We ran WC on B1 KI and found that its theoretical E_gap is 3.87 eV. Measurements on it find a band gap of 6.3 eV (direct).
We ran PBE on rhombohedral ZnSiO₃ in R32 ([0001] axis strained uniaxially by +2.4%) and found that its theoretical E_gap is 2.82 eV.
When Ti4S7Te in R3m (on the lattice of Sn4S7Te) is calculated with PBE, the theoretical E_gap is 0.25 eV.
When monoclinic ordered Hf₀.₂₅Zr₀.₇₅O₂ in C2/m (P = 4 GPa) is calculated with PBEsol, the theoretical E_gap is 3.33 eV.
When trigonal ordered CuIn₀.₅Ga₀.₅O₂ in P-3m1 is calculated with LDA, the theoretical E_gap is 0.32 eV.
We ran PBEsol on tetragonal Y₃Si₆N₁₁ in P4bm (+3% biaxial strain parallel to (001)) and found that its theoretical E_gap is 2.87 eV.
We ran HSE06@PBE on monoclinic SnHfSr₂O₆ in C2/m (P = 4.5 GPa) and found that its theoretical E_gap is 5.87 eV.
When orthorhombic RuSe₂ in Pnnm is calculated with PBE, the theoretical E_gap is 0.64 eV. In experiments on RuSe2 (Pa-3), the band gap is 0.9 eV.
We ran GLLB-SC on trigonal CdBeSeTe in P3m1 and found that its theoretical E_gap is 2.25 eV.
We ran PBE on tetragonal Zr₂HfBa₃O₉ in P4/mmm and found that its theoretical E_gap is 3.18 eV.
When Sc2Ti2O7 in Fd-3m (on the lattice of Yb2Ti2O7) is calculated with r²SCAN, the theoretical E_gap is 2.84 eV.
We ran r²SCAN+rVV10 on monoclinic ordered In₀.₆₂₅Ga₀.₃₇₅Se₀.₆₂₅S₀.₃₇₅ in Pm (+3% biaxial strain parallel to (001)) and found that its theoretical E_gap is 0.51 eV.
When tetragonal GaInO₃ in I4/mcm (P = 7.5 GPa) is calculated with HSE06@PBE, the theoretical E_gap is 1.95 eV. In the lab, GaInO3 (β-Ga2O3 type, C2/m) at ambient pressure shows a band gap of 3.3 eV (approximate).
When CaAu2Cd in Fm-3m is calculated with AM05, the theoretical E_gap is 0.00 eV.
When trigonal ordered Sc₀.₅Ga₀.₅N in P3m1 (+4.5% biaxial strain parallel to (11-20)) is calculated with LDA, the theoretical E_gap is 1.85 eV.
When orthorhombic NbLaPb₂O₆ in Pmm2 is calculated with rev-vdW-DF2, the theoretical E_gap is 1.81 eV.
When cubic BiLi₃ in Fm-3m (+1.2% biaxial strain parallel to (001)) is calculated with GW (G₀W₀@PBE), the theoretical E_gap is 0.85 eV. Experimentally, unstrained BiLi3 (Fm-3m) has a band gap of 0.7 eV (thermal gap).
When tetragonal Ta₂B in I4/mcm (using the Mo₂B cell parameters) is calculated with r²SCAN, the theoretical E_gap is 0.00 eV. When unstrained Ta2B (C16 (Al2Cu type), I4/mcm) is measured, the band gap is 0 eV (a metal, no gap).
When Sn2ZnO3 in Cmm2 (at 3 GPa) is calculated with PBE0@PBE, the theoretical E_gap is 1.18 eV.
We ran PBE on Ag2S in Cmcm and found that its theoretical E_gap is 1.05 eV. When Ag2S (α) is measured, the band gap is 0.9 eV (bulk, approximate).
When Cd3Hg3Zn2Se8 in Cmm2 (+2.4% biaxial strain in the (001) plane, other dimensions held) is calculated with r²SCAN, the theoretical E_gap is 0.35 eV.
We ran r²SCAN on PdB in Pnma (remark: doubtful: it relaxed to a cell whose proportions differ from the given one's by over 8%) and found that its theoretical E_gap is 0.00 eV.
When AgRu3 in Pm-3m is calculated with PBE+D3(BJ), the theoretical E_gap is 0.00 eV.
When macedonite (TiPbO₃) (+1.6% biaxial strain in (001), no Poisson relaxation) is calculated with revTPSS, the theoretical E_gap is 1.66 eV.
When B2 AlIr (P = 4 GPa) is calculated with PBE, the theoretical E_gap is 0.00 eV.
When gamma-Si₃N₄ is calculated with PBE+D3(BJ), the theoretical E_gap is 3.33 eV. As measured, it has a band gap of 4.8 eV (cubic spinel, powder, soft X-ray absorption and emission spectroscopy).
We ran PBEsol on monoclinic ordered Si₀.₅Ge₂.₅P₄ in Pm and found that its theoretical E_gap is 0.00 eV.
When β-WB in Cmcm (-0.75% uniaxial strain along [001]) is calculated with rev-vdW-DF2, the theoretical E_gap is 0.00 eV. Experimentally, unstrained WB (β, orthorhombic Bf CrB-type, Cmcm) has a band gap of 0 eV (metallic, no gap).
When Ba4MgZnAs4 in I222 (-0.75% biaxial strain in the (001) plane) is calculated with PBE, the theoretical E_gap is 0.71 eV.
When hexagonal ZnSe in P6₃mc (using the ZnS cell parameters) is calculated with PBE0@PBE, the theoretical E_gap is 3.92 eV. In experiments on unstrained ZnSe (wurtzite, P63mc), the band gap is 2.8 eV (0 K, direct).
When Co3NiSi8 in R-3m (-3% uniaxial strain along [1-100]) is calculated with WC, the theoretical E_gap is 0.00 eV.
We ran PBE on hexagonal W₃Cr₂N₅ in P-6m2 and found that its theoretical E_gap is 0.00 eV.